Computed values

alpha-zirconium nitride chloride (space group Pmmn) was studied in DFT (LDA), where its computed smallest direct gap equals 1.794 eV. Experimentally, ZrNCl (R-3m) has a smallest direct gap of 3.4 eV (at an unstated temperature, by optical absorption).
LaPbSbO₆ (space group P312) was studied in DFT-r2SCAN, where its computed smallest direct gap equals 2.828 eV.
ordered Sn₀.₅Si₀.₅O₂ (space group Cmmm) (+2% biaxial strain in the (010) plane) was studied in WC, where its computed smallest direct gap equals 1.106 eV.
HfTiN₂S (space group I4mm) (+0.5% biaxial strain in the (001) plane) was studied in DFT-r2SCAN, where its computed smallest direct gap equals 1.036 eV.